Calculated properties

RPBE gives C40 tantalum digermanide (compare: mixture) a GGA-RPBE atomic volume of 16.71 Å³/atom and a formation energy computed using the RPBE functional of -0.181 eV atom⁻¹. In experiments on TaGe2 (P6222), the volume is 15.79 Å³/atom (diffraction).